DFT results

Task: estimate the DFT-PBE result for BC8 Si.
Answer: a 6.661 Å, ρ 2.525 g/cm^3, mean NN distance 2.335 Å, minimum first-shell distance around Si 2.335 Å and maximum distance from Si to its first-shell neighbors 2.397 Å
In experiments on it, a = 6.636 Å (powder) and the density is 2.559 g/cm³ (Si-III (gamma), cubic, metastable, after pressure release).

Q: What does MACE-MPA-0+D3(BJ) (machine-learned potential) give for rhombohedral HgZnSeTe (R3m)?
A: The frequency of the lowest Γ-point optical mode (negative values denote imaginary frequencies) is 25.98 cm^-1.

Task: estimate the PET-OMAD-S (machine-learned potential) result for Pt4GeSi3 (Cmc21) (remark: without LO-TO splitting).
Answer: top zone-centre optical mode 402 cm^-1

Q: What does SevenNet-l3i5 (machine-learned potential) give for trigonal Pb₃Ge₅ (P3m1) (remark: doubtful: it relaxed to a cell whose proportions differ from the given one's by over 8%)?
A: The cell volume per atom is 30 A^3/atom.

Q: What does DFT (r2SCAN) give for tetragonal Mg₂HfZrO₆ (P4/mmm) (remark: doubtful)?
A: The hole effective mass mh* harmonically averaged over directions is 1.624 m₀.

Task: estimate the vdW-DF-cx result for hexagonal ZrMoN₂ (P6̄m2).
Answer: cell volume per atom 13 A^3/atom

Q: What does DFT (LDA) give for HfZr2O6 (Immm) (at 5 GPa)?
A: The a is 3.527 Å, the length of lattice vector b is 4.989 Å, the c-axis length is 10.58 Å, the ρ is 8.150 g/cm^3, the mean NN distance is 2.152 Å and the minimum first-shell distance around Hf is 2.147 Å.

Q: What does DFT (LDA) give for trigonal Ga₂CS (P3m1) (+1% biaxial strain parallel to (0001)) (remark: without LO-TO splitting)?
A: The top zone-centre optical mode is 640 cm^-1.

Q: What does DFT-PBEsol give for orthorhombic GeSi₂O₆ (C222) (-2% biaxial strain parallel to (100))?
A: The strain energy Es is 6.140 meV per atom and the average in-plane stress (σxx + σyy)/2 (tensile > 0) is -3.152 GPa.

Q: What does DFT-PBE give for tetragonal CaNb₂O₆ (P4₂/mnm)?
A: The CBM effective mass is 2.48 m₀.

Q: What does MACE-MPA-0 (machine-learned potential) give for L12 InPt3 (Pm-3m)?
A: The Hill-averaged shear modulus GH is 59.25 GPa, the Hill-averaged Young's modulus is 160.9 GPa, the elastic constant C11 is 243.4 GPa, the elastic constant C12 is 161.6 GPa, the elastic constant C44 is 75.98 GPa and the Poisson's ratio νH in the Hill approximation is 0.358.

Task: estimate the DFT-PBEsol result for monoclinic Y₄BiAsO₄ (C2/m).
Answer: cell volume per atom 19 A^3/atom

Task: estimate the hybrid DFT (HSE06) result for ZnSiN2 (R3m) (+1.5% biaxial strain in the (10-10) plane).
Answer: calculated band-gap energy 1.8 eV

Q: What does HSE03 give for hexagonal Pb₆SSe₄Te (P6̄m2)?
A: The calculated band-gap energy is 1.2 eV.

Q: What does DFT-PBE give for cubic Pb₂TiSnO₆ (Fm3̄m) (+1% uniaxial strain parallel to [001])?
A: The strain energy Es is 0.764 meV per atom and the σ (uniaxial, tension positive) is 1.905 GPa.

Task: estimate the SevenNet-l3i5+D3(BJ) (machine-learned potential) result for trigonal Mg₃Sb₂ (in the unit cell of Mg₃Bi₂).
Answer: elastic constant C11 45.49 GPa, elastic constant C12 30.55 GPa, elastic constant C13 18.37 GPa, elastic constant C33 60.37 GPa and elastic constant C44 7.79 GPa